Within PET-MAD-S 1.6 (machine-learned potential), WTi3Si4 in #25 (-1% uniaxial strain parallel to [001]) is found to have an energy relative to the unstrained structure of 0.609 meV/atom and a uniaxial normal stress (compression negative) of -0.920 GPa.
Within PET-OMat-S (machine-learned potential), TaNbO5 in #10 ([001]–[010] shear strain: +2.25%) is found to have an energy relative to the unstrained structure of 0.409 meV/atom and a shearing stress of 0.932 GPa.
Cu2SnWO6 in R-3 was studied in PET-OMat-S (machine-learned potential), where its average volume per atom equals 11 A^3/atom.
rock-salt MgSe was studied in DFT (r2SCAN) (remark: without LO-TO splitting), where its highest Γ-point phonon frequency equals 184 cm-1.
Within DFT (LDA), Sn2GeSi3N8 in #6 (-1.2% uniaxial strain parallel to [001]) is found to have a calculated lowest direct band-gap energy E_dir of 1.867 eV.
Within rev-vdW-DF2, Li2Nb4O11 in C2/m (at 12 GPa) (remark: doubtful) is found to have a conduction-band effective mass of 1.04 m0.
ordered W0.5Mo0.5 in #146 (biaxially strained by -3.6% in the (10-10) plane) was studied in EAM (force field), where its average volume per atom equals 16 A^3/atom.
cubic BaTiO3 in #221 (starting from the Pm-3m structure) was studied in DFT-PBE, where its average volume per atom equals 13 A^3/atom. In experiments on it, the volume is 12.86 Å³/atom (diffraction).
GeV4C4Sn in P3m1 was studied in MACE-MPA-0 (machine-learned potential), where its bulk modulus B equals 133 GPa.
CdZn2O3 in #36 was studied in DFT-PBE, where its average volume per atom equals 14 A^3/atom.
InAlAsSb in #6 was studied in SevenNet-0 (machine-learned potential), where its enthalpy of formation equals -0.2 eV atom⁻¹.
Within PET-MAD-S 1.6 (machine-learned potential), wurtzite InP in P63mc (at 1 GPa) is found to have a min. optical phonon freq. at Γ (imag. as negative) of 52.39 cm-1.
MgIn2N2F2 in F-43m was studied in DFT (r2SCAN), where its average volume per atom equals 15 A^3/atom.
HfZrNO in R3m was studied in LAK (remark: doubtful: it includes the strain energy of another functional's geometry), where its enthalpy of formation equals -2.1 eV atom⁻¹.
Within DFT (LDA), SnGe3Se3Te in #6 is found to have a calculated energy band gap of 0.4 eV.
Within DFT (r2SCAN), RbMn4F13 in #82 is found to have a magnetic moment of 0.9 μB per atom.
ordered PbS0.2Te0.8 in #139 (at p = 0.5 GPa) was studied in DFT-PBE, where its a equals 4.564 Å, its c equals 32.14 Å, its density ρ equals 7.830 g cm⁻³, its average nearest-neighbor distance equals 3.144 Å, its smallest first-neighbour distance of sulfur equals 2.971 Å and its longest center-to-vertex distance in the S coordination polyhedron equals 3.228 Å.
stage-1 LiC6 (biaxially strained by +3% in the (0001) plane) was studied in DFT-PBEsol, where its average volume per atom equals 9 A^3/atom.
Within DFT-PBEsol, HfVO4 in P4/mmm (at 6 GPa) is found to have an average volume per atom of 9 A^3/atom.
YScTa2O8 in #3 (biaxially strained by +0.75% in the (010) plane) was studied in DFT-PBEsol, where its average volume per atom equals 12 A^3/atom.
Within DFT (LDA), FeS in P-62c is found to have a density of states N(E) averaged over approximately E_F ± 0.4 eV of 1.025 states/eV per atom, a DOS spin polarization near E_F of -33.70 % and a highest spin magnetic moment among all atomic sites of 0.867 μB. Measurements on FeS (NiAs type, P63/mmc) find an ordered moment of 4 μB (for Fe).
Within DFT-PBE, ZrSi5N8 in #82 (+0.8% uniaxial strain parallel to [100]) is found to have a calculated lowest direct band-gap energy E_dir of 3.121 eV.
Within LAK, PtPdNi2Si4 in #6 is found to have a density of states N(E) averaged over approximately E_F ± 0.2 eV of 0.252 states/eV per atom.
Within PET-OMat-S (machine-learned potential), MgHgW2O8 in P2 is found to have a min. optical phonon freq. at Γ (imag. as negative) of 78.71 cm-1.